Computed values

- EuCu₄P₃ (P4/mmm): r2SCAN bulk modulus B 111 GPa
- W4Si8N16Se3 (Pc): r²SCAN+rVV10 calculated energy band gap 1.24 eV
- ScPaF8 (P-42c): r2SCAN calculated density 5.97 g cm⁻³, E_compound − E_competing phases 3 meV per atom, atomisation energy per atom 5.83 eV atom⁻¹
- BaPdS₂ (Cmcm): r²SCAN+rVV10 calculated density 5.05 g cm⁻³, atomisation energy per atom 4.65 eV atom⁻¹
- ThO2 (Fm-3m): r2SCAN heat of formation -4.19 eV atom⁻¹; vs observed: formation enthalpy = -1227 kJ/mol (298.15 K, quoted from Huber et al.)
- BaPa2O6 (P63/mcm): r2SCAN net magnetization 0.00 μB per atom
- LiOsMoO6 (R3): r2SCAN heat of formation -1.73 eV atom⁻¹
- YAgSe₂ (I4₁/amd): an optimally tuned hybrid (PBE-based) tuned short-range exact-exchange mixing parameter 31.7 %, position variance ⟨r²⟩ − ⟨r⟩² of the tuning Wannier function 2.69 Å²
- Zr2TlN (P63/mmc): r²SCAN+rVV10 volume per atom 17.5 Å³ per atom
- La₂MgSiS₆ (P2₁/c): PBE calculated energy band gap 1.62 eV
- diiron arsenide (Amm2): r2SCAN site magnetic moment (max.) 2.92 μB, Js 0.52 T, magnitude of the spin polarisation of the Fermi-level density of states 49 %, energy by which FM order is favored over the best competing order -21 meV per magnetic atom; vs observed: Fe2As (P4/nmm): ordered moment = 1.28 μB (for Fe, 290 K, Fe I site)
- brannerite-type CdV2O6 (C2/m): r²SCAN+rVV10 G 50 GPa, Young's modulus E 131 GPa
- MgMnVTe₃ (P6̄c2): r²SCAN+rVV10 energy of the FM state above the lowest magnetic order (collinear or noncollinear) 99 meV per magnetic atom
- LiAlSiO4 (I212121): r2SCAN heat of formation -2.98 eV atom⁻¹; vs observed: LiAlSiO4 (eucryptite): formation enthalpy = -507.1 kcal/mol (298 K)
- YbAl₂Si₂ (P3̄m1): r2SCAN volume per atom 20.1 Å³ per atom
- ordered Ca₂Mg₀.₅Cd₀.₅P₂ (Cm): HSE06 calculated energy band gap 2.09 eV